Computed values

According to DFT-HSE06, Eu₂FeH₆ (space group Fm3̄m, #225) ((001) plane strained biaxially by +0.5%) has a largest local spin magnetic moment μ_spin of 6.881 μB, a strain energy per atom of 0.231 meV/atom and a mean biaxial stress (tension positive) of 0.685 GPa.
At the DFT-r2SCAN level, CdMn₂SnO₆ (space group R3, #146) (keeping the ZnMn₂SnO₆ lattice) shows a largest local spin magnetic moment μ_spin of 3.986 μB.
At the DFT (LDA) level, CaMnCr₄Se₈ (space group F4̄3m, #216) shows a largest local spin magnetic moment μ_spin of 4.650 μB.
At the LDA+U level, Sr₂Mn₂OTe₂F₂ (space group I4/mmm, #139) (ε = -1.5% along [110], all other strain components zero) shows a largest local spin magnetic moment μ_spin of 4.469 μB.
According to DFT-PBEsol, rhombohedral BiFeO₃ (space group R3c, #161) (-1% [0001] uniaxial strain) has a largest local spin magnetic moment μ_spin of 3.512 μB, a strain energy per atom of 0.467 meV/atom and a tension-positive uniaxial stress of -1.235 GPa. When unstrained BiFeO3 (R3c) is measured, the ordered moment is 3.8 μB (for Fe, approximate).
According to mBJ, Sr₂CrTaO₆ (space group I4/m, #87) (remark: not the ground state) has a largest local spin magnetic moment μ_spin of 2.699 μB.
According to PBEsol+SOC, Sr2CoZnO2Se2 (space group P3m1) (-1.5% uniaxial strain along [11-20]) (remark: not the ground state) has a largest local spin magnetic moment μ_spin of 2.313 μB and a maximum absolute site-resolved orbital moment m_orb of 0.153 μB.
At the vdW-DF2 level, CsNdO₂ (space group R3̄m, #166) (at 2 GPa) shows a largest local spin magnetic moment μ_spin of 2.852 μB.
According to DFT-HSE06, CoGe₂I₆ (space group C2/m, #12) has a largest local spin magnetic moment μ_spin of 2.662 μB.
According to DFT-PBEsol, MoAlO₄ (space group Cmmm, #65) (keeping the MoInO₄ lattice) (remark: doubtful: differences from other cells or methods may come from unequal k-meshes, smearings or other settings) has a largest local spin magnetic moment μ_spin of 0.670 μB.
At the DFT-HSE06 level, Ba₂Li₂CoO₂Se₂ (space group I4/mmm, #139) shows a largest local spin magnetic moment μ_spin of 2.451 μB.
According to DFT-HSE06, pyrochlore Lu₂V₂O₇ (at 9 GPa) has a largest local spin magnetic moment μ_spin of 0.867 μB. In experiments on Lu2V2O7 (Fd-3m) at ambient pressure, the ordered moment is 0.97 μB (powder, for V, 5 K, SQUID saturation moment per V).
According to PBEsol+SOC, VFeSb (space group P6₃/mmc, #194) (+1.5% [11̄00] uniaxial strain) (remark: doubtful) has a largest local spin magnetic moment μ_spin of 0.303 μB.
At the DFT-HSE06 level, ZrVO₄ (space group Pc, #7) shows a largest local spin magnetic moment μ_spin of 0.836 μB.
At the HISS level, EuC₂ (space group I4/mmm, #139) shows a largest local spin magnetic moment μ_spin of 6.828 μB.
At the PBEsol+SOC level, NiC2N2SeS (space group Cm) shows a largest local spin magnetic moment μ_spin of 1.260 μB and a maximum absolute site-resolved orbital moment m_orb of 0.101 μB.